niter (nitrate of potash) | HSE06 hybrid DFT | static dielectric constant ε$_{0}$: 4.6; vs experiment: static permittivity = 5 (niter)
Ba2BiFeS5 in Pnma | revPBE+D3 | spin magnetic moment μ$_{S}$ on the iron atom: 3.22 μ_B; vs experiment: ordered moment = 3.78 μB (orthorhombic Pnma, for Fe, neutron powder diffraction)
RbPSe$_{6}$ in No. 29 | r2SCAN0 | mean atomic volume: 30.6 Å3/atom; vs experiment: volume = 28.92 Å³/atom (293 K, diffraction)
Gd$_{5}$Si$_{3}$ in No. 193 | r2SCAN meta-GGA | formation energy from the elements: -0.73 eV atom⁻¹
rhombohedral tetraboron carbide, at the r2SCAN geometry | r2SCANh | theoretical min. direct gap: 2.46 eV; vs experiment: band gap = 2.0 eV (icosahedral)
Ni$_{3}$S$_{2}$ (trinickel disulphide) in No. 155 | optB86b-vdW | formation energy from the elements: -0.41 eV atom⁻¹; vs experiment: formation enthalpy = -216 kJ/mol (298.15 K, high-temperature oxide-melt solution calorimetry)
CdTe (cadmium(II) telluride) | r2SCAN+D3 | formation energy from the elements: -0.53 eV atom⁻¹; vs experiment: formation enthalpy = -92 kJ/mol (298 K)
half-Heusler ZrCoSb in F-43m | r2SCAN+D3 | theoretical energy band gap: 1.23 eV
Nb$_{2}$CAs MAX phase in No. 194 | r2SCAN+D4 (remark: the same as without the splitting, since it is a metal in r²SCAN+D4) | highest zone-centre mode frequency (LO/TO splitting included): 604 1/cm
K$_{2}$CrO$_{4}$ (dipotassium chromate) in No. 62 | revTPSS | formation energy from the elements: -1.98 eV atom⁻¹; vs experiment: formation enthalpy = -1383 kJ/mol (orthorhombic, 298 K)
HoCoO3 in Pnma, on the r2SCAN+U structure | r2SCANh (remark: 4f levels left out) | theoretical energy band gap: 2.49 eV
Ba$_{3}$Ho$_{2}$P$_{4}$S$_{16}$ in No. 60 | HSEsol (remark: 4f levels left out) | theoretical energy band gap: 3.34 eV
NiAs-type PtPb | r2SCAN meta-GGA | cell length a: 4.324 angstrom | lattice parameter c: 5.519 angstrom; vs experiment: a = 4.26, c = 5.47 Å (powder X-ray diffraction)
CaMgSi (calcium magnesium silicide) in No. 62 | MS2 | cell length a: 7.436 angstrom | cell parameter along the b axis: 4.405 angstrom | lattice parameter c: 8.272 angstrom; vs experiment: a = 7.475, b = 4.427, c = 8.315 Å (296 K, diffraction, on the paper's own axes)
Cs$_{2}$AgF$_{4}$ in No. 64 | r2SCAN meta-GGA | formation energy from the elements: -2.33 eV atom⁻¹
zircon-type ytterbium vanadate | vdW-DF2 | mean atomic volume: 13.9 Å3/atom; vs experiment: volume = 12.87 Å³/atom (diffraction)